DFT results

formula	symmetry	system	theory	calculated E_gap [eV]	experiment
CaWO4	I41/a	(001) surface, 8.6 Å film	HSE06@PBE	5.79	-
monoclinic HfO2	P21/c	-	HSE06@PBE	5.83	band gap 5.8 eV (monoclinic)
wurtzite ZnO	P63mc	-	HSE06@PBE	2.57	band gap 3.4 eV (0 K)
GeSe2	Fdd2	(100) surface, 9.8 Å film	HSE06@PBE	1.93	bulk GeSe2 (P21/c): band gap 2.74 eV (at an unstated temperature)